Simulation summary

## tetragonal ordered Mg0.5Cd0.5Ga2S4 [P-4, No. 81]
r2SCANh results
volume per atom: 22.5 Å³ per atom

## cubic TiWTc2 [Fm-3m, No. 225]
DFT (r2SCAN) results
volume per atom: 14.9 Å³ per atom

## orthorhombic Y2OsC2 [Pnma, No. 62]
DFT (r2SCAN) results
volume per atom: 16.2 Å³ per atom

## 1T-SiTe2
optB86b-vdW results
volume per atom: 27.6 Å³ per atom

## BiCrO4 [I41/amd]
DFT (r2SCAN) results
volume per atom: 14.1 Å³ per atom

## orthorhombic RuZn5 [Immm, No. 71]
DFT (r2SCAN) results
volume per atom: 13.6 Å³ per atom

## Bi2O2(TeO3) [Aem2]
PBE0 results
volume per atom: 17.0 Å³ per atom
expt.: volume = 16.48 Å³/atom (diffraction)

## ScZr2Te4 [C2/m]
r2SCAN+rVV10 results
volume per atom: 27.5 Å³ per atom

## tetragonal CuCd2AlTe4 [I-4, No. 82]
r2SCAN+rVV10 results
volume per atom: 30.5 Å³ per atom

## orthorhombic Zr3SnO [Cmcm, No. 63]
DFT (r2SCAN) results
volume per atom: 18.2 Å³ per atom

## LaNiIn4 [Cmcm]
r2SCAN+rVV10 results
volume per atom: 22.6 Å³ per atom
expt.: volume = 22.78 Å³/atom (diffraction)

## rhombohedral Li12RhZn6 [R-3, No. 148]
r2SCAN+rVV10 results
volume per atom: 16.1 Å³ per atom

## rhombohedral Mg8Mn3O11 [R-3m, No. 166]
r2SCAN+U results
volume per atom: 9.8 Å³ per atom

## Fe13Ti7O30 [P1]
r2SCAN+U results
volume per atom: 10.4 Å³ per atom

## trigonal ordered MoTe1.5Se0.5 [P3m1, No. 156]
rev-vdW-DF2 results
volume per atom: 24.1 Å³ per atom

## orthorhombic Sr3LaMn2O8 [Amm2, No. 38]
DFT (r2SCAN) results
volume per atom: 13.2 Å³ per atom

## trigonal Sc2C [P-3m1, No. 164]
r2SCAN+D4 results
volume per atom: 17.9 Å³ per atom

## rhombohedral ordered ZnSe0.25S0.75 [R3m, No. 160]
hybrid DFT (HSE06) results
volume per atom: 20.7 Å³ per atom

## cubic ordered ZnTe0.875Se0.125 [F-43m, No. 216]
r2SCAN+rVV10 results
volume per atom: 27.4 Å³ per atom

## monoclinic Sr2La2Cr3SbO12 [C2/m, No. 12]
DFT (r2SCAN) results
volume per atom: 12.0 Å³ per atom

## CsLaTe2 [R-3m]
r2SCAN+rVV10 results
volume per atom: 42.9 Å³ per atom

## trigonal BaPbTeO6 [P312, No. 149]
DFT (r2SCAN) results
volume per atom: 16.7 Å³ per atom

## Ba2MnSe3 [Pnma]
r2SCAN+rVV10 results
volume per atom: 30.0 Å³ per atom
expt.: volume = 30.18 Å³/atom (diffraction)

## GaTeCl [Pnnm]
rev-vdW-DF2 results
volume per atom: 28.9 Å³ per atom
expt.: volume = 28.80 Å³/atom (diffraction)

## orthorhombic LiIr3 [Imm2, No. 44]
DFT (r2SCAN) results
volume per atom: 13.6 Å³ per atom
expt.: volume = 13.57 Å³/atom (diffraction)

## orthorhombic Pu2AlSi2 [Immm, No. 71]
DFT (r2SCAN) results
volume per atom: 20.6 Å³ per atom

## triclinic Bi4O7 [P-1, No. 2]
hybrid DFT (HSE06) results
volume per atom: 15.7 Å³ per atom
expt.: volume = 15.47 Å³/atom (diffraction)

## triclinic BiMnVO5 [P-1, No. 2]
r2SCAN+U results
volume per atom: 14.1 Å³ per atom

## orthorhombic La2SiP [Cmcm, No. 63]
DFT (r2SCAN) results
volume per atom: 27.4 Å³ per atom

## orthorhombic ZrP2 [Pnma, No. 62]
DFT (r2SCAN) results
volume per atom: 16.8 Å³ per atom
expt.: volume = 16.69 Å³/atom (diffraction)

## ScIrSi [Pnma]
DFT (r2SCAN) results
volume per atom: 15.9 Å³ per atom

## wurtz-stannite Cu2HgSiS4
hybrid DFT (HSE06) results
volume per atom: 19.5 Å³ per atom